[DFT-HSE06] HgIn2S4 (mercury thioindate) in Fd-3m: calculated lowest direct bandgap = 1.73 eV, ρ = 5.69 g/cm³, decomposition energy ΔE_d (compound minus competing phases) = -34 meV atom⁻¹; vs experimental value: smallest direct gap = 1.75 eV (optical reflection), density = 5.815 g/cm³ (spinel, calculated from lattice parameter, X-ray density)